First-principles data

| crystal | space group | case | method | remark | result | experimental value |
|---|---|---|---|---|---|---|
| SnBiSbS4 | - | nanosheet | DFT-LDA | - | theoretical largest gap near EF 0.527 eV; theoretical HOMO-LUMO energy gap ΔEHL 0.527 eV | - |
| Sn3SiGe2C6 | Cm, #8 | B replacing Ge (B_Ge), 1 in 6 | GGA-PBE | - | theoretical largest gap near EF 1.132 eV; theoretical HOMO-LUMO energy gap ΔEHL 0.000 eV | - |
| ordered W0.5Mo0.5S0.5Te1.5 | P3m1, #156 | - | rev-vdW-DF2 | - | theoretical largest gap near EF 0.437 eV; theoretical HOMO-LUMO energy gap ΔEHL 0.437 eV | - |
| MgCdZnO3 | Cm, #8 | - | HSE | - | theoretical largest gap near EF 2.413 eV; theoretical HOMO-LUMO energy gap ΔEHL 2.413 eV | - |
| Ga2AlAs2Sb | Imm2, #44 | - | GGA-PBEsol | - | theoretical largest gap near EF 0.258 eV; theoretical HOMO-LUMO energy gap ΔEHL 0.258 eV | - |
| RbNa2BO3 | Pmmn, #59 | Si replacing B (Si_B), 1 in 4 | GGA-PBEsol | doubtful | theoretical largest gap near EF 1.123 eV | - |
| B6P | R-3m | neutral B vacancy (next to 6 B), 28-atom cell | GGA-PBE | - | theoretical largest gap near EF 0.753 eV; theoretical HOMO-LUMO energy gap ΔEHL 0.000 eV | undoped B6P (boron carbide type, R-3m): band gap = 3.3 eV (300 K, indirect, E perpendicular to c, optical absorption) |
| ScAlN2 | P3m1 | Si substituting for Al, 16.7% Si | B3LYP | - | theoretical largest gap near EF 3.738 eV; theoretical HOMO-LUMO energy gap ΔEHL 0.000 eV | - |
| rutile SnO2 | - | neutral Sn vacancy defect (v_Sn), 24-atom cell | HSE | doubtful | theoretical largest gap near EF 0.908 eV | undoped SnO2 (P42/mnm): band gap = 3.6 eV (300 K, optical) |
| In3GaSe2S2 | P3m1 | Br substituting for S (site 2 of 2), 1 in 8 | PBE+D3(BJ) | doubtful: the moment doesn't fit the electron count, so bands are partly filled on this k-mesh | theoretical largest gap near EF 0.467 eV; theoretical HOMO-LUMO energy gap ΔEHL 0.000 eV | - |
| ordered Ge1.5Si1.5N4 | R-3m, #166 | C replacing N (C_N) (next to 2 Ge and 2 Si), 1 in 16 | GGA-PBEsol | - | theoretical largest gap near EF 0.811 eV; theoretical HOMO-LUMO energy gap ΔEHL 0.000 eV | - |
| ordered Cd0.5Zn0.5Se0.5Te0.5 | R3m, #160 | neutral Se antisite on the Te site (Se_Te), 28-atom cell | PBE0@PBE | - | theoretical largest gap near EF 2.273 eV; theoretical HOMO-LUMO energy gap ΔEHL 2.273 eV | - |
| ordered WS0.5Se1.5 | P3m1, #156 | neutral Se antisite on the W site (Se_W) (next to 3 S and 3 Se), 24-atom cell | r²SCAN0 | doubtful | theoretical largest gap near EF 1.191 eV | - |
| B6N5P | R3 | neutral P-on-B antisite (site 1 of 4), 48-atom cell | r²SCAN | - | theoretical largest gap near EF 1.830 eV; theoretical HOMO-LUMO energy gap ΔEHL 1.626 eV | - |
| Mg2Ti3O8 | P6_3mc, #186 | Ag replacing Mg (Ag_Mg) (4-fold site), 1 in 4 | DFT-LDA | doubtful: the moment doesn't fit the electron count, so bands are partly filled on this k-mesh | theoretical largest gap near EF 1.514 eV; theoretical HOMO-LUMO energy gap ΔEHL 0.000 eV | - |
| W4Se5S3 | Cm | Bi substituting for S (site 1 of 3), 1 in 6 | DFT-LDA | doubtful: the moment doesn't fit the electron count, so bands are partly filled on this k-mesh | theoretical largest gap near EF 0.558 eV; theoretical HOMO-LUMO energy gap ΔEHL 0.000 eV | - |
| rhombohedral CdTiO3 | - | N replacing O (N_O), 16.7% N | B3LYP | doubtful | theoretical largest gap near EF 2.109 eV | CdTiO3 (R-3): band gap = 4.03 eV (film, 174.85 nm, UV-Vis transmission) |
| InGaY2N4 | P-42m | neutral H interstitial, 32-atom cell | DFT-LDA | - | theoretical largest gap near EF 0.469 eV; theoretical HOMO-LUMO energy gap ΔEHL 0.000 eV | - |
| tetragonal ZrO2 | - | - | HSE03 | - | theoretical largest gap near EF 5.458 eV; theoretical HOMO-LUMO energy gap ΔEHL 5.458 eV | band gap = 5.8 eV (tetragonal) |
| Ba3S2Se | P-6m2 | La substituting for Ba (next to 3 S and 3 Se), 16.7% La | DFT-LDA | - | theoretical largest gap near EF 1.315 eV; theoretical HOMO-LUMO energy gap ΔEHL 0.000 eV | - |
| GaN | - | neutral H interstitial (H_i), under +2% of biaxial strain in the (0001) plane, 36-atom cell | r²SCAN+D3(BJ) | - | theoretical largest gap near EF 2.136 eV; theoretical HOMO-LUMO energy gap ΔEHL 0.000 eV | undoped GaN (wurtzite, P63mc): band gap = 3.39 eV (298 K) |
| cubic perovskite BaTiO3 | - | neutral Ba vacancy defect (v_Ba), 40-atom cell | optB88-vdW | - | theoretical largest gap near EF 1.984 eV; theoretical HOMO-LUMO energy gap ΔEHL 0.000 eV | undoped BaTiO3 (Pm-3m): band gap = 3.41 eV (thermal gap from high-temperature equilibrium conductivity (above 600 C), conductivity minimum vs PO2) |
| Al2B12CN13 | P1, #1 | far pair | r²SCAN+rVV10 | - | theoretical largest gap near EF 2.087 eV; theoretical HOMO-LUMO energy gap ΔEHL 1.035 eV | - |
| ordered InSe0.5S0.5 | - | Sb replacing Se (Sb_Se) in a sheet, under -1.2% of biaxial strain in its plane, 25% Sb | r²SCAN+rVV10 | - | theoretical largest gap near EF 1.397 eV; theoretical HOMO-LUMO energy gap ΔEHL 0.000 eV | - |
| zinc-blende SnC | - | Ga replacing Sn (Ga_Sn), 1 in 16 | GGA-PBEsol | - | theoretical largest gap near EF 0.879 eV; theoretical HOMO-LUMO energy gap ΔEHL 0.000 eV | - |
| ordered Mg0.5Zn0.5Se | P3m1, #156 | - | HSE | - | theoretical largest gap near EF 2.855 eV; theoretical HOMO-LUMO energy gap ΔEHL 2.855 eV | - |
| diamond (C) | - | neutral H interstitial (H_i), 32-atom cell | r²SCAN+D4 | - | theoretical largest gap near EF 0.882 eV; theoretical HOMO-LUMO energy gap ΔEHL 0.803 eV | undoped C (diamond, Fd-3m): band gap = 5.33 eV (indirect) |
| ZnS | Cm, #8 | - | HSE06@PBE | - | theoretical largest gap near EF 3.191 eV; theoretical HOMO-LUMO energy gap ΔEHL 3.191 eV | ZnS (zinc blende, F-43m): band gap = 3.68 eV (direct, bulk) |
| ordered MgSe0.75S0.25 | Pm-3m, #221 | Cl replacing S (Cl_S), 1 in 4 | GGA-PBE | - | theoretical largest gap near EF 1.946 eV; theoretical HOMO-LUMO energy gap ΔEHL 0.000 eV | - |
| ordered Cd0.5Zn0.5Se | Pmc2_1, #26 | - | GGA-PBE | - | theoretical largest gap near EF 0.727 eV; theoretical HOMO-LUMO energy gap ΔEHL 0.727 eV | Cd0.5Zn0.5Se (alloy, F-43m): band gap = 2.1 eV (experimental value quoted from Adachi's 2009 compilation) |
| AuSbV2O7 | C2 | Ti substituting for V, 16.7% Ti | GGA-PBE | - | theoretical largest gap near EF 0.656 eV; theoretical HOMO-LUMO energy gap ΔEHL 0.000 eV | - |
| BN | - | neutral N vacancy in a sheet, 32-atom cell | HSE06@PBE | - | theoretical largest gap near EF 3.453 eV; theoretical HOMO-LUMO energy gap ΔEHL 1.199 eV; total magnetic moment per cell 1 μ_B; largest atomic spin magnetic moment 0.043 μ_B | - |